DFT results

Q: What does r2SCAN+D3(BJ)-ATM give for rhombohedral K5CuSb2 in R-3m?
A: The volume is 35 Å³ per atom.

Task: estimate the rigid-ion Morse (force field) result for MgSiO3 in R3c (-2.4% biaxial strain in the (0001) plane).
Answer: volume 9 Å³ per atom
Experimentally, unstrained MgSiO3 (Pbca) has a volume of 10.42 Å³/atom (diffraction).

Q: What does PBEsol give for rhombohedral Na2NbAsO6 in R32?
A: The volume is 14 Å³ per atom.

Q: What does MACE-MPA-0 (machine-learned potential) give for tetragonal Mg2InPO2 in I4/mmm?
A: The volume is 15 Å³ per atom.

Task: estimate the PBEsol result for WC-type niobium mononitride (under 9 GPa).
Answer: volume 10 Å³ per atom
In experiments on NbN (P-6m2) at ambient pressure, the volume is 10.44 Å³/atom (diffraction).

Q: What does GFN1-xTB (tight binding) give for wurtzite indium(III) phosphide?
A: The volume is 27 Å³ per atom.
Measurements on InP (F-43m) find a volume of 25.27 Å³/atom (diffraction).

Task: estimate the PET-OMat-S (machine-learned potential) result for rhombohedral MnZrO3 in R-3 (uniaxial strain ε = +1.6% along [1-100]).
Answer: volume 13 Å³ per atom

Q: What does LDA give for trigonal Sn2Mo2S7Se in P3m1?
A: The volume is 19 Å³ per atom.

Task: estimate the rigid-ion Morse (force field) result for cubic perovskite BZO (initial space group R3m).
Answer: volume 15 Å³ per atom
In the lab, it shows a volume of 14.73 Å³/atom (diffraction).

Task: estimate the PBEsol result for orthorhombic Cd3PAs in Cmme.
Answer: volume 24 Å³ per atom

Q: What does PBEsol+D3 give for orthorhombic NaLiMg2F6 in Amm2 (biaxial ε∥ = -1%, (100) plane)?
A: The volume is 10 Å³ per atom.

Task: estimate the vdW-DF-cx result for cubic Pd2AuAg in Fm-3m.
Answer: volume 16 Å³ per atom

Q: What does LDA give for cubic BaTiO3 in Pm-3m (-2% biaxial strain in the (001) plane)?
A: The volume is 12 Å³ per atom.
In the lab, unstrained BaTiO3 (Pm-3m) shows a volume of 12.86 Å³/atom (diffraction).

Task: estimate the PBE result for VNi3GeSi3 in Pm.
Answer: volume 13 Å³ per atom

Task: estimate the PET-OMat-S (machine-learned potential) result for CsCl-type PtMn (remark: not the ground state).
Answer: volume 15 Å³ per atom
In the lab, PtMn (P4/mmm) shows a volume of 13.79 Å³/atom (diffraction).

Q: What does CHGNet 0.3.0 (machine-learned potential) give for orthorhombic Sr2ZrTiO6 in Amm2 (under 2 GPa)?
A: The volume is 14 Å³ per atom.

Q: What does LAK give for trigonal NbMo2CrN4 in P-3m1?
A: The volume is 10 Å³ per atom.

Q: What does PBE+U give for SmBiV2O8 in I-4m2?
A: The volume is 15 Å³ per atom.

Q: What does PET-OMAD-S (machine-learned potential) give for trigonal ordered HgSe0.25Te0.75 in P3m1?
A: The volume is 33 Å³ per atom.

Task: estimate the r2SCAN result for cubic BaSnO3 in Pm-3m.
Answer: volume 14 Å³ per atom
Measurements on BaSnO3 (Pm-3m) find a volume of 13.87 Å³/atom (diffraction).

Q: What does PET-MAD-S 1.6 (machine-learned potential) give for zincblende zinc(II) selenide in F-43m (under 3 GPa)?
A: The volume is 22 Å³ per atom.
In the lab, ZnSe (F-43m) at ambient pressure shows a volume of 22.55 Å³/atom (diffraction).

Q: What does SevenNet-0 (machine-learned potential) give for trigonal Co2NiSi6 in P-3m1?
A: The volume is 13 Å³ per atom.

Q: What does PBEsol give for dhcp aluminium?
A: The volume is 16 Å³ per atom.
In experiments on Al (Fm-3m), the volume is 16.41 Å³/atom (diffraction).

Q: What does GFN1-xTB (tight binding) give for 1T-zirconium(IV) selenide (remark: doubtful: it relaxed to a cell whose proportions differ from the given one's by over 8%)?
A: The volume is 24 Å³ per atom.

Q: What does PBEsol give for rhombohedral ordered Ge2.5Si0.5N4 in R-3m (uniaxial strain ε = -3.6% along [1-100])?
A: The volume is 9 Å³ per atom.

Q: What does PBE give for rhombohedral Ni3FeSi4 in R3?
A: The volume is 11 Å³ per atom.

Q: What does PBE give for trigonal Zr2Nb6C3N5 in P3m1 (biaxial ε∥ = -1.5%, (0001) plane)?
A: The volume is 11 Å³ per atom.

Q: What does PBEsol give for cubic ZrNi4Pd in F-43m?
A: The volume is 13 Å³ per atom.

Q: What does PBEsol give for monoclinic IrPd3Si4 in Pm?
A: The volume is 14 Å³ per atom.

Q: What does SevenNet-0 (machine-learned potential) give for L21 Co2FeAl?
A: The volume is 12 Å³ per atom.

Task: estimate the MACE-MPA-0 (machine-learned potential) result for orthorhombic K2OsCl3Br3 in Fmm2.
Answer: volume 31 Å³ per atom

Q: What does SCC-DFTB (tight binding) give for R8 elemental silicon (biaxial ε∥ = -1%, (0001) plane)?
A: The volume is 18 Å³ per atom.
Experimentally, unstrained Si (Fd-3m) has a volume of 20.02 Å³/atom (300 K, diffraction).